First-principles data

When alpha-Cu3V2O8 (space group P-1, No. 2) is calculated with HSE06, the calculated largest eigenvalue gap in the neighborhood of the Fermi level is 2.802 eV, the calculated highest occupied to lowest unoccupied eigenvalue gap is 2.802 eV and the highest spin moment of any atom is 0.768 Bohr magnetons. As measured, it has a band gap of 2.18 eV (powder, diffuse reflectance).